Calculated properties

formula  space group  case  functional  theoretical band gap [eV]  measured
monoclinic C6H8Cl2N2Pd  No. 13  +2% biaxial strain in the (010) plane  DFT-LDA  1.2  -
MnRh2In4  P4/mmm  -  vdW-DF2  0.0  -
Rb2SnBrI3  I4mm  on the lattice of Cs2SnBrI3  GGA-PBEsol  0.8  -
Li2Cd2PSb  R3m  -  N12-SX  0.5  -
tetragonal Pb2LiCuS2F2  No. 115  -3.6% biaxial strain in the (001) plane, other dimensions held  GGA-PBEsol  1.2  -
tetragonal Y2Zn2Pb  No. 127  -  HSE  0.0  -
chalcopyrite CdSnAs2  -  -1.5% biaxial strain in the (110) plane  HSE  0.3  unstrained CdSnAs2 (I-42d): band gap 0.26 eV
tetragonal Co5Ni3  No. 119  -  rev-vdW-DF2  0.0  -
hexagonal La3O  No. 182  -  r2SCAN+SOC  0.0  -
monoclinic Sr3MoO6  No. 14  at 2 GPa  HSE  3.7  -
Cd4Cu2S5O  C2/m  -  r²SCAN  0.0  -
tetragonal Sr2Ca2AsBiO  No. 107  +3% biaxial strain in the (110) plane  LDA (VWN)  0.9  -